Computed values

Within PBE+D4, Cu substituting for Ag (9-fold site) in Ag5O6I (space group R-3c) (1 in 10) is found to have a theoretical widest gap near the Fermi level of 0.368 eV and a theoretical gap between filled and empty levels of 0.000 eV. Measurements on undoped Ag5O6I (R-3c) find a band gap of 1.4 eV (optical).